Cm2TeS2 [P-3m1] was studied in r²SCAN+rVV10, where its principal EFG component Vzz at the Te site equals -1.51 ×10²¹ V/m², its quadrupole asymmetry parameter for tellurium equals 0.01, its principal EFG component Vzz at the S site equals -0.74 ×10²¹ V/m², its quadrupole asymmetry parameter for sulfur equals 0.04, its absolute value of the nuclear quadrupole coupling constant of sulfur equals 1.24 MHz and its highest-frequency S NQR line equals 0.622 MHz.
Within r²SCAN, the 121Sb Mössbauer spectrum of Pd3 Sb4 Sr2 Zr1 [P-4m2, #115] is found to have an average Mössbauer isomer shift (IS) referenced to InSb of 0.49 mm/s.
Within r²SCAN+rVV10, Au1 In1 Se2 [P-421m, #113] is found to have an E_above_hull of 23 meV/atom, an E_coh of 3.39 eV atom⁻¹, a density of 7.27 g/cm3 and a ΔEf with SOC of -0.407 eV atom⁻¹.
cubic double perovskite Sr2CrReO6 was studied in r²SCAN+U, where its bulk modulus B0 equals 187 GPa. In the lab, Sr2CrReO6 (Fm-3m) shows a bulk modulus of 170 GPa (powder, 295 K, energy-dispersive synchrotron XRD in a diamond anvil cell).
C5H6ClN3 [P21/c, #14] was studied in r²SCAN+rVV10, where its E_form equals -0.1 eV atom⁻¹.
Within r²SCAN, Au6 In1 Y2 [P-3m1, #164] is found to have a worst-axis resistivity scaling figure of merit ρ0 × λ of 19.0 ×10⁻¹⁶ Ω m².
Cu3 Pt1 Zn4 [Pmma, #51] was studied in r²SCAN, where its average Bader charge of Pt equals -1.02 e, its average Bader charge of Cu equals -0.07 e and its average Bader charge of Zn equals 0.31 e.
Pt5 Ru4 V4 [I4/m, #87] was studied in r²SCAN, where its D(EF) with spin-orbit interaction equals 0.78 per eV per atom and its cohesive energy including spin-orbit coupling equals 5.63 eV atom⁻¹.
Cu2 Ho2 In1 [P4/mbm, #127] was studied in r²SCAN (remark: metallic, and in good metals electrons carry most of the heat), where its K/G equals 2.29, its longitudinal sound velocity vL equals 3.72 km s⁻¹, its speed of sound (transverse waves) equals 1.95 km s⁻¹, its mean sound velocity vm equals 2.18 km s⁻¹, its Debye characteristic temperature equals 238 K and its amorphous limit of the lattice thermal conductivity equals 0.57 W/(m K).
Within r²SCAN, 3R-CuAlO2 is found to have a bulk modulus B0 of 188 GPa. Measurements on it find a bulk modulus of 200 GPa (high-pressure X-ray diffraction).
Within r²SCAN, Ca2HfPt4Ga3 [P-4m2] is found to have an occupation n_4p per Ga atom of 2.5 and a barycentre of the filled part of the Ga 4p band referenced to the Fermi energy of -3.40 eV.
Ba1 In5 Pd3 [Cmcm, #63] was studied in r²SCAN, where its occupation n_5p per In atom equals 2.1 and its barycentre of the filled part of the In 5p band referenced to the Fermi energy equals -3.06 eV.